PBE gives the (010) surface of CoAgCu3 (Imm2) (5.5 Å film) a net magnetic moment μ of 0.37 Bohr magnetons per atom.

rSCAN predicts that a (100) slab of orthorhombic HfSnO₄ (hafnium tin oxide) (Cmmm) (10.1 Å thick) (remark: doubtful: it includes the strain energy of another functional's geometry) has an E_surf of 1.31 J/m^2.

r2SCAN+D3(BJ) predicts that the point defect Al_C in minrecordite ZnCaC₂O₆ (1 out of 8) has a total spin magnetic moment of the cell of 1 μB and a largest on-site spin moment of 0.163 μB.

SevenNet-l3i5 (machine-learned potential) gives TiNiSi (F-43m) a longitudinal acoustic velocity (polycrystalline average) of 7.093 km/s, a vt (polycrystal) of 3.251 km/s and a Debye temperature from elastic constants of 449.3 K.

LAK gives the neutral point defect Va_Zn (next to 1 S and 3 Se) in rhombohedral Zn₂SSe (R3m) (28-site supercell, all Δμ = 0 relative to the elemental phases) (remark: doubtful: it includes the strain energy of another functional's geometry) a formation energy of 3.76 eV.

SevenNet-0 (machine-learned potential) predicts that the point defect Fe_Ni in cubic CoNi₃Si₈ (cobalt nickel silicide) (Pm3̄m) (1 out of 12) has an energy of substitution of -0.28 eV.

LDA gives CoNiSi4 (R-3m) (remark: doubtful: it includes the strain energy of another functional's geometry) a formation energy from the elements of -0.58 eV/atom.

PET-OMat-S (machine-learned potential) gives Pb substituting for In in thortveitite-type In2Ge2O7 (C2/m) (1 in 6) an energy of substitution of 1.84 eV.

B3LYP gives N substituting for O in LiAlO2 (P41212) (6.25% N) (remark: doubtful) a calculated largest gap near EF of 3.205 eV.

WC predicts that the neutral point defect Va_P in monoclinic NiLiP₂O₇ (C2) (33-site supercell, all Δμ = 0 relative to the elemental phases) (remark: doubtful: it includes the strain energy of another functional's geometry) has a formation energy of 9.49 eV.

GFN1-xTB (tight binding) predicts that the neutral point defect Va_W in trigonal WNbS₃Se (P3m1) (24-atom supercell) has a density of electronic states g(E) within roughly 0.4 eV on either side of the Fermi level of 0.799 states/eV per atom.

PBE predicts that Ba2ZnSb2 (Ibam) has a formation energy from the elements of -0.87 eV/atom.

r2SCAN gives a (110) slab of NaCl-type HfC (4.9 Å thick) an E_vac − EF of 3.66 eV. In the lab, HfC (Fm-3m) shows a work function of 3.4 eV.

PBEsol predicts that the point defect Se_Cl in orthorhombic CaFCl (Pmmn) (biaxial ε∥ = +1.2% on (100), 12.5% Se) has a total spin magnetic moment of the cell of 1 μB and a largest on-site spin moment of 0.344 μB.

rev-vdW-DF2 gives the neutral point defect Va_Te (next to 3 W) in hexagonal WMoTe₄ (tungsten molybdenum telluride) (P6̄m2) (24-atom supercell) an avg. 1NN radial relaxation around the defect (+ outward, − inward) of -0.191 angstrom and a maximum displacement of a host atom from its unrelaxed position of 0.237 angstrom.

optB86b-vdW gives orthorhombic TaWN₂ (tantalum tungsten nitride) (Pmm2) a density of electronic states g(E) within roughly 0.4 eV on either side of the Fermi level of 0.395 states/eV per atom.

LDA gives Ta substituting for W in WMoSe4 (P-6m2) (1 in 4) (remark: doubtful: it includes the strain energy of another functional's geometry) an energy of substitution of -0.60 eV.

PBE predicts that the point defect In_Al (next to 8 Al and 4 Ta) in tetragonal Ta₃Al₅ intermetallic (P4/mmm) (1 out of 20) (remark: doubtful: it includes the strain energy of another functional's geometry) has an energy of substitution of 0.90 eV.

PBE0@PBE predicts that the (11-20) surface of BaCaF4 (R-3m) (10.3 Å film) has a calculated lowest direct band-gap energy E_dir of 8.079 eV.

PBEsol predicts that the (110) surface of LaAg2 (Imma) (4.0 Å film) has an E_vac − EF of 3.09 eV.

PBE predicts that a (100) slab of orthorhombic CaSn intermetallic (Cmcm) (9.6 Å thick) has a density of electronic states g(E) within roughly 0.2 eV on either side of the Fermi level of 0.753 states/eV per atom.

r2SCAN gives the point defect Pb_Ti (site 1 of 2) in monoclinic ZrTi₃N₄ (zirconium titanium nitride) (C2/m) (16.7% Pb substitution) a density of electronic states g(E) within roughly 0.4 eV on either side of the Fermi level of 0.324 states/eV per atom.

HSE06@PBE gives the point defect Pb_Sn in a sheet of SnPS₃ (1 out of 6) an E_vac − E_CBM of 3.89 eV.

LDA+U predicts that the point defect Hg_Ag in delafossite CrAgO₂ (1 out of 7) (remark: not the ground state) has a total spin magnetic moment of the cell of 20 μB and a largest on-site spin moment of 2.918 μB.

PBEsol predicts that WRuP2 (Pmn21) has a calculated band gap Eg of 0.00 eV.

PBE predicts that a slab cut parallel to the (001) plane of NiSi (nickel silicide) (thickness ≈ 11 Å) has an a of 3.341 angstrom, a b lattice parameter of 5.197 angstrom, an average nearest-neighbor distance of 2.285 angstrom and a vertical distance between the top and bottom atoms of 9.926 angstrom.

LDA predicts that a neutral S interstitial in WMoS2Se2 (P-6m2) (24-atom cell, from the pure elements) (remark: doubtful: it includes the strain energy of another functional's geometry) has a formation energy of 2.46 eV.

PBE+D3(BJ) predicts that a freestanding sheet of monoclinic HfPt₂S₆ (hafnium platinum sulfide) (C2/m) (number of layers: 2) has a cleaving energy of 0.45 J/m^2.

PBE predicts that the neutral point defect Se_Te (site 1 of 3) in monoclinic NbSeTe (Cm) (27-site supercell, all Δμ = 0 relative to the elemental phases) (remark: doubtful: it includes the strain energy of another functional's geometry) has a formation energy of -0.96 eV.

LDA gives a freestanding sheet of orthorhombic GeS (number of layers: 3) an ionization potential of 5.08 eV. As measured, GeS (orthorhombic (GeS-type, Pnma)) has an ionisation energy of 5.7 eV (photoemission).

PBE gives a (110) slab of orthorhombic CuSn₄ intermetallic (Ccce) (5.6 Å thick) (remark: doubtful: it includes the strain energy of another functional's geometry) an E_surf of 0.29 J/m^2.

rSCAN gives the (110) surface of rock-salt PbSe (Fm-3m) (13.2 Å film) an E_vac − E_CBM of 3.73 eV. As measured, PbSe (Fm-3m) has an electron affinity of 4.2 eV.